DFT results

LiAgGeO2 (P1) was studied in r2SCAN, where its ΔHf equals -1.51 eV per atom.
MnO6Y3 (No. 123) was studied in r2SCAN+U (remark: the magnetic order is undecided), where its magnetization M equals 0.42 Bohr magnetons per atom.
Within r2SCAN, Fe4Ge3 (No. 164) is found to have a density of 7.48 g/cm3 and a formation energy with respect to competing phases of 32 meV atom⁻¹.
Within r2SCAN, CoSn (No. 129) is found to have a density of 7.89 g/cm3, a cohesion energy of 3.67 eV per atom and a DOS(EF) of 0.524 per eV per atom.
Within r2SCAN+U+rVV10, Mn2O7W (No. 12) is found to have a volume per atom of 12.0 Å3/atom.
Within r2SCAN+DMFT at 600 K with a fixed double counting, CoNiSi4 (No. 123) is found to have a relative DMFT spectral weight of the magnetic ions at the poorer gap edge (taken as 0 for no gap or a gap set by a wide band) of 0.00 %.
CuZr2N3 (P-6m2) was studied in r2SCAN, where its ΔHf equals -1.29 eV per atom.
When LiOH·H2O (C2/m) is measured, the volume is 7.59 Å³/atom (diffraction). LiOH·H2O (No. 12) was studied in r2SCAN+rVV10, where its volume per atom equals 7.3 Å3/atom.
MoSn2Ti5 (No. 115) was studied in PBEsol, where its shear elastic modulus equals 21 GPa and its Young's modulus E equals 60 GPa.
Within r2SCAN, GaMn3Sn4Zr3 (No. 194) is found to have a ΔHf of -0.44 eV per atom.
Ba2NiO6Th (No. 194) was studied in HSE06, where its calculated VBM–CBM gap equals 3.18 eV.
Within r2SCAN, AgIr (No. 166) is found to have a volume per atom of 15.5 Å3/atom.
Within r2SCAN, ordered In0.5Ga2.5N2 (No. 36) is found to have a calculated VBM–CBM gap of 0.00 eV.
CNPt2Ti6 (No. 148) was studied in r2SCAN, where its density equals 8.41 g/cm3, its formation energy with respect to competing phases equals 0 meV atom⁻¹, its cohesion energy equals 6.33 eV per atom and its DOS(EF) equals 0.61 per eV per atom.
Within r2SCAN, AsFe2In2O10PTh4 (No. 99) is found to have a density of 7.85 g/cm3, a formation energy with respect to competing phases of 117 meV atom⁻¹, a cohesion energy of 6.43 eV per atom and a DOS(EF) of 0.03 per eV per atom.
Within r2SCAN+rVV10, AlSbO3S (P21/c) is found to have a volume per atom of 13.0 Å3/atom.